When Os$_{3}$W$_{2}$Hf$_{3}$ (space group P6$_{3}$/mcm) is calculated with DFT-PBE, the theoretical VBM–CBM gap is 0.00 eV.
We ran DFT-r2SCAN on AuFe$_{2}$Mn (space group P4mm) and found that its average volume per atom is 14.1 A^3/atom.
When SrSe$_{11}$O$_{23}$ (space group Pc) is calculated with r2SCAN+rVV10, the formation energy is -0.93 eV/atom.
We ran r2SCAN+rVV10 on Mg$_{2}$Pb$_{6}$Ge$_{11}$O$_{30}$ (space group R$\bar{3}$) and found that its average volume per atom is 13.7 A^3/atom.
We ran r2SCAN+rVV10 on EuLiSb (space group Pnma) and found that its formation energy is -1.12 eV/atom.
We ran DFT-PBEsol on ScNaF$_{4}$ (space group P3) and found that its total magnetic moment per atom is 0.00 Bohr magnetons per atom.
When Pb$_{3}$Ni (space group Cmce) is calculated with DFT-r2SCAN, the theoretical VBM–CBM gap is 0.00 eV.
When VGaLiO$_{4}$ (space group C2/c) is calculated with r2SCAN+U, the calculated density is 4.48 g/cm³ and the energy relative to the most stable decomposition products is 72 meV per atom.
We ran DFT-r2SCAN on NbCr$_{2}$SbO$_{8}$ (space group Imm2) and found that its formation energy is -2.33 eV/atom.
When Cu$_{2}$AcLaTe$_{4}$ (space group C2/m) is calculated with HSEsol, the total magnetic moment per atom is 0.00 Bohr magnetons per atom.
When tetragonal VLaO$_{4}$ (space group I4$_{1}$/amd) is calculated with DFT-HSE06, the theoretical minimum direct band gap is 4.60 eV.
When TaInO$_{3}$ (space group Pm$\bar{3}$m) is calculated with r2SCAN+rVV10, the average volume per atom is 13.1 A^3/atom.
Experimentally, Cu2S (monoclinic low chalcocite, P21/c) has a smallest direct gap of 1.47 eV (nanostructure, film, UV-visible reflectance). We ran DFT-HSE06 on Cu2S (space group P43212) and found that its theoretical minimum direct band gap is 1.95 eV.
As measured, FeAs (orthorhombic, Pnma) has a density of 7.85 g/cm³. When FeAs (space group P4/nmm) is calculated with DFT-r2SCAN, the calculated density is 5.16 g/cm³, the cohesion energy is 3.67 eV/atom and the electronic density of states at the Fermi level N(E$_{F}$) is 0.415 per eV per atom.
When ZrS$_{2}$ (space group P6$_{3}$mc) is calculated with DFT-HSE06, the theoretical minimum direct band gap is 2.42 eV.
In experiments on Fe2O3 (R-3c), the volume is 10.09 Å³/atom (diffraction). We ran PBE+U on Fe$_{2}$O$_{3}$ (space group Cm) and found that its average volume per atom is 11.5 A^3/atom.
When AlIr$_{3}$Ca$_{2}$ (space group P6$_{3}$/mmc) is calculated with DFT-r2SCAN, the total magnetic moment per atom is 0.00 Bohr magnetons per atom.
We ran r2SCAN+U on VOF2 (space group P4/nmm) and found that its average volume per atom is 13.8 A^3/atom.
We ran DFT-HSE06 on RuNa$_{3}$O$_{4}$ (space group C2/m) and found that its theoretical minimum direct band gap is 2.71 eV.
When Cu$_{7}$Cs$_{8}$Br$_{16}$ (space group Immm) is calculated with DFT-r2SCAN, the total magnetic moment per atom is 0.00 Bohr magnetons per atom.
We ran G0W0 with spin-orbit coupling on WHfBaO$_{6}$ (space group P312) and found that its theoretical VBM–CBM gap is 5.33 eV.
In experiments on NaOH (Cmcm), the density is 2.03 g/cm³ and the cohesive energy is 999.75 kJ/mol (enthalpy of atomisation at 298 K). When NaOH (space group R$\bar{3}$) is calculated with DFT-PBE, the calculated density is 1.41 g/cm³, the energy relative to the most stable decomposition products is 34 meV per atom and the cohesion energy is 3.45 eV/atom.
We ran DFT-PBE on Bi$_{3}$SnIrBr$_{2}$ (space group C2/m) and found that its formation energy is -0.34 eV/atom.
When CaCu2O2 (space group I41/amd) is calculated with r2SCAN+rVV10, the formation energy is -1.56 eV/atom.